Calculated properties

MgB₄ (Pnma) was studied in HSE06+D3, where its energy of formation equals -0.18 eV/atom. Measurements on it find a formation enthalpy of -0.1491 eV/atom (calorimetry).

Within HSE, B2 TiCo is found to have an energy of formation of -0.46 eV/atom. As measured, it has a formation enthalpy of -82.6 kJ/mol, or -0.428 eV/atom (298 K, direct synthesis calorimetry).

alpha-As₂Te₃ (C2/m) was studied in r2SCAN0, where its energy of formation equals 0.03 eV/atom. As measured, As2Te3 (C2/m) has a formation enthalpy of -38 kJ/mol.

Within revPBE+D3, Cu3CdTi4O12 (Im-3) is found to have an energy of formation of -1.96 eV/atom.

Within HSEsol, NaCrSi₂O₆ (C2/c) is found to have an energy of formation of -2.75 eV/atom.

Within r²SCAN, BaCoF₄ (Cmc2₁) is found to have an energy of formation of -3.23 eV/atom.

Within HSE06+D3, cubic perovskite KNbO₃ is found to have an energy of formation of -2.65 eV/atom. When KNbO3 (orthorhombic perovskite, Amm2) is measured, the formation enthalpy is -1336 kJ/mol (powder, 298 K, oxide melt solution calorimetry with thermochemical cycle).

SrMg₃SiN₄ (I4₁/a) was studied in revPBE+D3, where its energy of formation equals -1.10 eV/atom.

Within LAK, IrS₂ (Pnma) is found to have an energy of formation of -0.49 eV/atom. In the lab, it shows a formation enthalpy of -138 kJ/mol, or -0.4768 eV/atom.

GdNi (Cmcm) was studied in vdW-DF-cx, where its energy of formation equals -0.42 eV/atom. When it is measured, the formation enthalpy is -60 kJ/mol (298 K, high temperature calorimetry).

orthorhombic perovskite NdScO₃ was studied in optB86b-vdW, where its energy of formation equals -3.70 eV/atom.

scheelite-type PbWO4 (I41/a) was studied in RPBE, where its energy of formation equals -1.84 eV/atom. Measurements on PbWO4 (I41/a) find a formation enthalpy of -1122 kJ/mol (298 K).

Within r²SCAN, klockmannite CuSe (P6₃/mmc) is found to have an energy of formation of -0.18 eV/atom. When it is measured, the formation enthalpy is -39.6 kJ/mol (at 298 K, by calorimetry).

Within SCAN, Pb₇Bi₄Se₁₃ (C2/m) is found to have an energy of formation of -0.45 eV/atom.

AlI3 (P21/c) was studied in SCAN, where its energy of formation equals -0.72 eV/atom. Experimentally, it has a formation enthalpy of -75 kcal/mol (298 K).

chalcopyrite CuFeS₂ was studied in rVV10, where its energy of formation equals -0.41 eV/atom. In the lab, CuFeS2 (I-42d) shows a formation enthalpy of -190.4 kJ/mol (tetragonal, 298 K).

Within PBE+D3, BaMnO3 (P63mc) is found to have an energy of formation of -2.40 eV/atom.

Ba₃Ho₂P₄S₁₆ (Pbcn) was studied in revPBE, where its energy of formation equals -1.13 eV/atom.

Within RPA, Fe2MnSi (Fm-3m) (on the r2SCAN structure) (remark: from α-Mn) is found to have an energy of formation of -0.21 eV/atom.

Within B3LYP, Ba₆BiB₃S₁₂ (P2₁/c) (remark: it relaxed far from the starting structure) is found to have an energy of formation of -1.63 eV/atom.

zircon-type YbVO₄ was studied in GGA-PBE, where its energy of formation equals -2.72 eV/atom.

Within LAK, La₁₀OSe₁₄ (I4₁/acd) is found to have an energy of formation of -2.35 eV/atom.

InBr₃ (C2/m) was studied in r2SCAN+D3, where its energy of formation equals -1.01 eV/atom. As measured, it has a formation enthalpy of -428.9 kJ/mol, or -1.111 eV/atom (298 K).

SrSn2Se4 (Fdd2) was studied in HSE (remark: it relaxed far from the starting structure), where its energy of formation equals -0.92 eV/atom.